HISS predicts that the (11-20) facet of Au1 Mn2 N1 in R-3m (7.2-Å-thick slab) has a total magnetic moment per atom of 1.99 μB/atom.

GGA-PBEsol gives K2OsBr6 in C2/m a total magnetic moment per atom of 0.22 μB/atom.

GAM gives the (110) surface of Co2PdAl3 in P4/mmm (4.0 Å film) a total magnetic moment per atom of 0.37 μB/atom.

r²SCAN predicts that a (110) thin film of Cs$_2$NaTiCl$_6$ (cesium sodium titanium chloride) (approximately 11 Å thick) has a total magnetic moment per atom of 0.10 μB/atom.

r2SCAN+rVV10 gives Rb$_3$CrF$_6$ (rubidium chromium fluoride) in Fm$\bar{3}$m a total magnetic moment per atom of 0.30 μB/atom.

HSE06 predicts that a (100) thin film of Mg$_3$Hf$_2$TiN$_6$ (magnesium hafnium titanium nitride) (ca. 13 Å thick, in the ordered crystal's own setting, outermost Mg sites occupied by Mn) has a total magnetic moment per atom of 0.41 μB/atom.

HSE06 predicts that Pu$_4$S$_3$OF$_4$ in I$\bar{4}$2m has a total magnetic moment per atom of 1.67 μB/atom.

r2SCAN+rVV10 gives a (100)-oriented surface of FeCoPtNi intermetallic in I$\bar{4}$m2 (3.7 Å thick film) a total magnetic moment per atom of 1.67 μB/atom.

GGA-PBEsol predicts that TiPdIn intermetallic in P$\bar{6}$2m (remark: doubtful) has a total magnetic moment per atom of 0.05 μB/atom.

GGA-PBEsol gives the (001) surface of CoAl in P213 (9.1 Å film) a total magnetic moment per atom of 0.24 μB/atom.

r²SCAN predicts that a (11$\bar{2}$0)-oriented surface of BaScIrO$_6$ (barium scandium iridium oxide) in P312 (8.0 Å thick film) has a total magnetic moment per atom of 0.07 μB/atom.

r²SCAN predicts that RhCo$_2$Al$_3$ intermetallic in P4/mmm has a total magnetic moment per atom of 0.10 μB/atom.

HSE12s gives a (110)-oriented surface of Co$_2$GaGe (cobalt gallium germanide) in Fm$\bar{3}$m (6.1 Å thick film) a total magnetic moment per atom of 0.93 μB/atom.

r2SCAN+rVV10 predicts that a (001)-oriented surface of LiCrGe$_2$O$_6$ in C2/c (5.1 Å thick film) has a total magnetic moment per atom of 0.30 μB/atom.

r2SCAN+rVV10 predicts that a (010)-oriented surface of LaCrOSe$_2$ in C2/m (3.9 Å thick film) has a total magnetic moment per atom of 0.60 μB/atom.

GGA-PBEsol gives a (11$\bar{2}$0)-oriented surface of Mn$_2$Fe$_2$Co intermetallic in R3m (6.1 Å thick film) (remark: doubtful) a total magnetic moment per atom of 0.67 μB/atom.

HSE12s predicts that NiFe in I41/amd has a total magnetic moment per atom of 2.09 μB/atom. When NiFe (alloy, Fm-3m) is measured, the saturation moment per atom is 1.64 μB (magnetic induction).

r2SCAN+rVV10 gives a (100)-oriented surface of CuNiO$_2$ (copper nickel oxide) in C2/m (4.8 Å thick film) (remark: doubtful) a total magnetic moment per atom of 0.25 μB/atom.

r²SCAN gives Co$_3$Si$_2$Ge in P$\bar{3}$m1 a total magnetic moment per atom of 0.46 μB/atom.

HSE06 predicts that MnCO₃ (manganese carbonate) in P2/c (remark: not the ground state) has a total magnetic moment per atom of 1.00 μB/atom.

HSE06 gives the (001) surface of GdRu2B2 in Fddd (4.9 Å film) a total magnetic moment per atom of 1.41 μB/atom.

HISS predicts that a (101)-oriented surface of Rb$_2$VCl$_4$Br$_2$ in I4/mmm (11.5 Å thick film) has a total magnetic moment per atom of 0.11 μB/atom.

HSE06+D3(BJ) predicts that NiF$_5$ (nickel fluoride) in C2/c has a total magnetic moment per atom of 0.17 μB/atom.

GGA-PBEsol gives MnPd$_4$ intermetallic in I4/m (remark: not the ground state) a total magnetic moment per atom of 0.96 μB/atom.